According to r2SCAN, K2RuO2Cl4 (I4/mmm) has a relative permittivity εr (electronic contribution, averaged over directions) of 3.047 and a directionally averaged long-wavelength refractive index of 1.745.
According to PBEsol, cubic perovskite potassium tantalate ([001]–[110] shear strain: +3.6%) has a relative permittivity εr (electronic contribution, averaged over directions) of 5.467 and a directionally averaged long-wavelength refractive index of 2.338. Experimentally, unstrained KTaO3 (Pm-3m) has an electronic permittivity of 4.592 and a refractive index of 2.2256 (single crystal, at 633 nm, refractive index at 1539 nm).
At the PBEsol level, ordered MgTe0.25Se0.75 (Pm-3m, #221) (remark: doubtful) shows a relative permittivity εr (electronic contribution, averaged over directions) of 7.243 and a directionally averaged long-wavelength refractive index of 2.691.
At the r2SCAN+D4 level, LaCO3F (P-62m, #189) shows a relative permittivity εr (electronic contribution, averaged over directions) of 3.103, a directionally averaged long-wavelength refractive index of 1.762 and an optical anisotropy Δn (ne − no) of 0.123.